Calculated properties

Measurements on SiSe2 (Ibam) find a volume of 28.28 Å³/atom (diffraction). At the r2SCAN+D3(BJ) level, SiSe2 (C2/c) shows a volume per atom of 28.0 Å3/atom.
At the DFT (PBEsol) level, GeNbSi5Ti2 (C2, No. 5) shows an electron-phonon resistivity at 300 K of 13.8 μΩ-cm.
At the r2SCAN meta-GGA level, H3LiMg (R3c, No. 161) ([11-20]–[1-100] shear strain: +2.25%) shows a static k value of 10.1.
According to vdW-DF2, GaNbRu3Ti (Amm2, No. 38) (under uniaxial strain of -3% in the [001] direction) has a volume per atom of 15.7 Å3/atom.
At the HISS level, stannite Cu2GeS4Zn (under uniaxial strain of +0.8% in the [001] direction) shows a volume per atom of 18.7 Å3/atom.
According to HSE06 hybrid DFT, OS7Si4 (P1, No. 1) has a calculated minimum direct band gap of 4.039 eV.
According to r2SCAN meta-GGA, CsRb2NaF4 (Imm2) has a me* of 0.53 m0.
According to DFT (PBEsol), ordered Mg0.5Cd0.5S (P1, No. 1) has a volume per atom of 22.9 Å3/atom.
At the r2SCAN meta-GGA level, GeZr (Cmcm, No. 63) shows an aggregate shear-wave velocity VS of 3.116 km/s and a Debye temperature from elastic constants of 388.6 K.
According to vdW-DF-C09, CuLa2Ni2 (Immm, No. 71) has a heat of formation of -0.19 eV per atom.
According to r2SCAN meta-GGA, B2NP (Pmn21, No. 31) (under 3 GPa) (remark: without LO-TO splitting) has a maximum zone-center phonon frequency (no LO-TO splitting) of 1004 cm⁻¹.
At the r2SCAN meta-GGA level, Mn3HgTe4 (P1) (+3% uniaxial strain along [010]) shows a distance from mercury to the furthest atom in its first coordination sphere of 2.861 Å and an average transverse strain of -0.944 %.